First-principles data

We ran Boltzmann equation in r²SCAN+rVV10, with Si's mass set to 72.6 on Ga4SiSb2Te in I-42m (temperature: 300, mass of: Si, mass: 72.6) and found that its wave-like tunneling fraction of the lattice thermal conductivity at 300 K from the Boltzmann transport equation in r2SCAN with the mass of one element altered is 0.76 %, its 4-phonon to total scattering rate ratio τ$_{4ph}$⁻¹/τ$_{tot}$⁻¹ for heat-carrying modes with one element's mass rescaled (phonon BTE, r2SCAN, 300 K) is 10.2 %, its κ-weighted median phonon MFP at 300 K with mass substitution on one element (Boltzmann transport, r2SCAN meta-GGA) is 126.9 nm, its lattice thermal conductivity along the a axis at 300 K from the Boltzmann transport equation in r2SCAN with the atomic mass of one element changed is 13.42 W/(m·K), its b-axis lattice thermal conductivity at 300 K (BTE, r2SCAN) with the atomic mass of one element changed is 13.42 W/(m·K) and its c-axis lattice thermal conductivity at 300 K from the Boltzmann transport equation in r2SCAN with the atomic mass of one element altered is 12.46 W/(m·K).

We ran r²SCAN on HfCo$_{3}$Al$_{2}$ in P$\bar{3}$m1, no. 164 and found that its magnetic moment is 0.00 μB/atom.

When Cs$_{2}$MnTe$_{2}$ in Ibam, no. 72 (temperature: 300) is calculated with Boltzmann equation in PBEsol (remark: without scattering by spins), the isotropic average of κ$_{ph}$ at T = 300 K from the Peierls-Boltzmann equation at the PBEsol level is 0.585 W/(m·K), the PBEsol Boltzmann-transport lattice thermal conductivity κ$_{l}$ along the lowest-κ direction at 300 K is 0.35 W/(m·K) and the ratio of highest to lowest directional lattice thermal conductivity at 300 K from the Boltzmann transport equation with PBEsol is 2.75.

We ran r²SCAN on Ag$_{2}$BeSnSe$_{4}$ in I$\bar{4}$, no. 82 and found that its (∂E$_{g}$/∂T)_V at T ≈ 300 K (fixed cell, r²SCAN phonons) is -0.135 meV/K.

When Sc$_{6}$Sb$_{5}$Te in P4/mmm, no. 123 (spin-orbit: if heavy) is calculated with the bands' velocities (r²SCAN, with PBEsol's spin-orbit correction), the Drude plasma energy at the r2SCAN level, with any correction for the spin-orbit interaction is 2.82 eV.

We ran r²SCAN on half-Heusler MnPtSb and found that its transparency bandwidth above the lowest plasmon energy is 0.00 eV, its width of the photon-energy range with indefinite permittivity is 0.00 eV, its C*$_{ab}$ is 10, its CIE L* is 64, its CIELAB red–green component is -5 and its CIELAB b* is -8.

When Y$_{3}$CuGeSe$_{7}$ in P6$_{3}$, no. 173 is calculated with r²SCAN+rVV10, the ρ$_{calc}$ is 5.73 g/cm3, the E$_{compound}$ − E$_{competing}$ phases is -16 meV per atom and the E$_{coh}$ per atom is 4.84 eV/atom. As measured, Y3CuGeSe7 (P63) has a density of 5.773 g/cm³ (hexagonal, calculated from X-ray cell).

When PuNbO$_{4}$ in C2/c, no. 15 is calculated with r²SCAN, the compression modulus is 132 GPa.

When MgGa$_{2}$SiN$_{4}$ in I$\bar{4}$2m, no. 121 is calculated with r²SCAN+rVV10, the static dielectric constant is 9.0.

We ran r²SCAN+rVV10 on Ag$_{3}$PTe$_{4}$ in Pmn2$_{1}$, no. 31 and found that its ρ$_{calc}$ is 6.05 g/cm3, its E$_{compound}$ − E$_{competing}$ phases is 83 meV per atom and its E$_{coh}$ per atom is 2.85 eV/atom.

We ran a photodiode's simulation (drift-diffusion, with HSE06's gap and AMSET on r²SCAN's bands) on CaAl2O4 in P21/m (remark: for evenly absorbed light, since the calculation absorbs none) and found that its PD bandwidth is 2.42 GHz and its J$_{sat}$ is 671.5 A/cm².

We ran Meep, on r²SCAN with the gap of HSE06 on Rb$_{2}$CoF$_{4}$ in I4/mmm, no. 139 and found that its extinction ratio of the wire-grid polariser at a wavelength of 248 nm is -0.1 dB and its wire-grid transmittance T at λ = 248 nm is 98 %.

When SrRu$_{2}$O$_{8}$ in R$\bar{3}$, no. 148 is calculated with r²SCAN, the maximum atomic magnetic moment μ$_{max}$ is 0.40 μ_B, the J$_{s}$ is 0.13 T, the magnitude of the spin polarization at the Fermi level is 100 % and the energetic preference for ferromagnetism over the lowest-lying alternative ordering is 10 meV per magnetic atom.

When CoSb2-type iridium pernitride is calculated with DD-RSH-CAM with spin-orbit coupling, the computed E$_{g}$^dir − E$_{g}$ (DD-RSH-CAM) is 0.65 eV.

We ran r²SCAN with the coupling to phonons on MgZr3Zn4 in I4/mmm and found that its electronic specific heat coefficient γ calculated with r2SCAN is 8.42 mJ/(mol K²).

We ran revTPSS on YHg in Pm$\bar{3}$m, no. 221 and found that its cell volume per atom is 25.0 Å^3/atom. Experimentally, it has a volume of 24.92 Å³/atom (diffraction).